Co3Al2 [R-3m] by MACE-MPA-0 (machine-learned potential) → V/N 12.7 Å³/atom
LiIrPb2O6 [R3] by HSE → electronic density of states near the Fermi level (within about 0.2 eV) 0.301 states/eV per atom, Hill-averaged shear modulus GH 46.08 GPa, E_Hill 114.8 GPa, single-crystal elastic constant C11 184.5 GPa, single-crystal elastic constant C12 71.33 GPa, single-crystal elastic constant C13 40.77 GPa
PtAgRu6 [P4/mmm] by r²SCAN+SOC → V/N 14.1 Å³/atom
Zr2MoGe6 [C222] by GGA-PBEsol → V/N 16.6 Å³/atom
NaNdSe2 [R-3m] by r²SCAN → total magnetic moment per atom 0.75 μB per atom
NdRh6Ge4 [P-6m2] by SG4 → spectral reflectance at 589 nm 52.15 %, refractive index n (λ = 589 nm) 3.467, extinction coefficient k at 589 nm 3.004, refractive index n (λ = 193 nm) 1.859, extinction coefficient k at 193 nm 1.956
Ti3Mo4 [I4/mmm] by PET-MAD-S 1.6 (machine-learned potential) → Hill-averaged shear modulus GH 40.95 GPa, E_Hill 113.0 GPa, single-crystal elastic constant C11 240.3 GPa, single-crystal elastic constant C12 114.8 GPa, single-crystal elastic constant C13 118.5 GPa, single-crystal elastic constant C33 221.6 GPa
CrAs2Se6 [R3], biaxial ε∥ = +0.8%, (0001) plane by LDA (remark: doubtful: the run may have ended in a false, metastable or unconverged electronic or spin state) → electronic density of states near the Fermi level (within about 0.2 eV) 1.111 states/eV per atom, max. atomic spin moment ms 0.000 Bohr magnetons
WPtS4 [P2/m] by r²SCAN → theoretical energy gap 0.00 eV
ZrMnO4 [P21/c], under 3 GPa by r²SCAN → maximum first-shell bond length around oxygen 2.121 angstrom, relative change in volume ΔV/V0 -1.371 %
InTa3Bi5 [P6/mmm], -2% biaxial strain in the (10-10) plane by HSE → theoretical energy gap 0.00 eV
Y3SiC [Pm-3m] by r²SCAN → formation energy per atom -0.63 eV/atom
TiRuSi [Pnma], biaxial ε∥ = -4.5%, (001) plane by r²SCAN → maximum first-shell bond length around ruthenium 2.427 angstrom, strain component in the direction normal to (001) 5.458 %
BiOI, freestanding sheet by r²SCAN → ionisation energy 6.60 eV
Zr6CuP2 [P-62m] by GGA-PBEsol → single-crystal elastic constant C33 205.3 GPa, single-crystal elastic constant C44 81.58 GPa, Poisson's ratio (Hill) 0.288, longitudinal sound speed in the polycrystalline material 5.777 km/s, speed of sound (shear waves, polycrystal) 3.151 km/s, θD from the mean sound velocity 397.1 K
Pt2Mo-type VNi2 [Immm], +1.2% biaxial strain in the (001) plane by vdW-DF3-opt1 → theoretical energy gap 0.00 eV
MnPtO4 [C2/m] by r²SCAN+D3(BJ) (remark: doubtful) → me* 1.29 m_e
YSeCl [Pmmn] by rev-vdW-DF2 → compression modulus 28 GPa
SnSi5 [C222] by LDA → theoretical direct gap Eg,dir 0.370 eV
Nb4Mo2Si3Ge [Amm2] by GGA-PBEsol → V/N 15.3 Å³/atom
alpha-CsPbBr3 by HSE06@PBE → theoretical direct gap Eg,dir 2.142 eV
CrNi3S4 [P-43m] by GGA-PBEsol → lowest zone-center optical phonon frequency (negative if imaginary) 101.2 cm^-1
CoAl5 [P-3m1] by PET-OMat-S (machine-learned potential) → formation energy per atom -0.10 eV/atom
Hf3PdCoAgAl3 [P-6] by PET-OMat-S (machine-learned potential) (remark: without LO-TO splitting) → top zone-centre optical mode 314 cm^-1
Pd3Co3Pt2Ni2 [P4mm] by GGA-PBEsol → total magnetic moment per atom 0.87 μB per atom
WC-type ZrTe by r²SCAN-L → V/N 24.3 Å³/atom; vs expt.: volume = 23.63 Å³/atom (diffraction)
Sr3TiGeO7 [I4mm], in the Sr3TiSnO7 lattice by GGA-PBEsol (remark: doubtful) → hole eff. mass (directional harmonic avg.) 1.570 m_e
Mg6SiGe3 [Amm2] by GGA-PBEsol → electronic density of states near the Fermi level (within about 0.4 eV) 0.308 states/eV per atom
V6WPd [Cmmm] by r²SCAN+rVV10 → V/N 13.6 Å³/atom
Ga3Al3N5P [Pmm2], -1.5% uniaxial strain along [010], other dimensions held by LDA → theoretical energy gap 0.00 eV
Co3Ni5Si4 [P3m1] by r²SCAN → crystal density 7.569 g cm⁻³, average nearest-neighbour interatomic distance 2.309 angstrom, unit-cell parameter a 3.876 angstrom, cell length c 9.823 angstrom, avg. NN distance at the Si site (11 neighbors) 2.450 angstrom
K2AuAgTe2 [C2/m] by r²SCAN → median of the optical transition energies 4.296 eV